Simulation summary

formula & space group & system & theory & remark & result & measured \\
\hline
Fe-Co-Ni compound Fe$_{5}$Co$_{4}$Ni & R-3m, rhombohedral & - & EAM (force field) & - & volume per atom 11 A^3/atom & - \\
Fe$_{3}$NiB$_{2}$ (iron nickel boride) & Fmm2, orthorhombic & +2% isotropic strain within the (001) plane & DFT-LDA & - & N(E) within ~0.2 eV of E$_{F}$ 1.022 states/eV per atom; electron spin polarization in an energy window around E$_{F}$ -26.31 %; largest local spin magnetic moment μ$_{spin}$ 1.704 μB; strain energy 7.068 meV/atom; average in-plane normal stress (+ tensile, − compressive) 6.877 GPa & - \\
B1 SrSe & - & - & GGA-PBE & without LO-TO splitting & highest-frequency Γ mode without LO–TO splitting 128 cm⁻¹ & zone-centre TO phonon = 141 cm⁻¹ \\
KBiHf$_{2}$O$_{6}$ (potassium bismuth hafnium oxide) & Pmm2, orthorhombic & [100] axis strained by +3%, remaining dimensions unchanged & GGA-PBEsol & - & avg. NN distance r$_{NN}$ 2.152 Å; min. O–1NN distance 1.993 Å; maximum first-shell O–neighbour separation r$_{max}$ 2.762 Å & - \\
GeO & P4/nmm, tetragonal & at 1 gigapascals & HSEsol & - & theoretical band gap 1.3 eV & - \\
HfPtSi$_{2}$ (hafnium platinum silicide) & Pmn2$_{1}$, orthorhombic & +1.5% isotropic strain within the (100) plane & PET-OMat-S (machine-learned potential) & - & strain energy 3.189 meV/atom; average in-plane normal stress (+ tensile, − compressive) 2.207 GPa & - \\
Ga4InP3As2 & Cm & - & GGA-PBEsol & - & hole effective mass m$_{h}$* harmonically averaged over directions 0.143 mₑ & - \\
InNbO$_{4}$ (indium niobium oxide) & P-4m2, tetragonal & - & AM05 & - & volume per atom 11 A^3/atom & InNbO4 (P2/c): volume = 11.96 Å³/atom (diffraction) \\
ZnCuO$_{2}$ (zinc copper oxide) & P4/mmm, tetragonal & in the ZnCdO$_{2}$ lattice & GGA-PBEsol & - & DOS at the Fermi level 0.451 states/eV per atom; mean Fermi speed 4.033 10⁵ m/s; largest local spin magnetic moment μ$_{spin}$ 0.000 μB & - \\
PbSnO3 & Pm-3m & on the lattice of PbTiO3 & RPBE & - & average electron effective mass 0.31 mₑ & - \\
ZrHf$_{2}$CN$_{2}$ & P-3m1, trigonal & - & revPBE & - & N(E) within ~0.2 eV of E$_{F}$ 0.269 states/eV per atom & - \\
HfMoVC$_{2}$ (hafnium molybdenum vanadium carbide) & R3m, rhombohedral & - & DFT-LDA & - & N(E) within ~0.2 eV of E$_{F}$ 0.317 states/eV per atom & - \\
Li$_{8}$SiGeO$_{8}$ & Amm2, orthorhombic & ε_[010] = +1%, uniaxial & GGA-PBE & - & maximum first-shell Ge–neighbour separation r$_{max}$ 1.792 Å; strain averaged over the two transverse directions -0.227 % & - \\
cubic perovskite MoBaO$_{3}$ & - & at 2 gigapascals & PET-MAD-S 1.6 (machine-learned potential) & - & lowest zone-center optical phonon frequency (negative if imaginary) 148.8 cm⁻¹ & - \\
ScYN$_{2}$ (scandium yttrium nitride) & P4/mmm, tetragonal & - & r2SCAN meta-GGA & - & volume per atom 13 A^3/atom & - \\
BiSbSeTe$_{2}$ & R3m, rhombohedral & at 1.5 gigapascals & GW (G0W0@PBE) & doubtful: the gap is so narrow that the bands may be crossed or inverted & theoretical E$_{g}$ (direct) 0.096 eV & - \\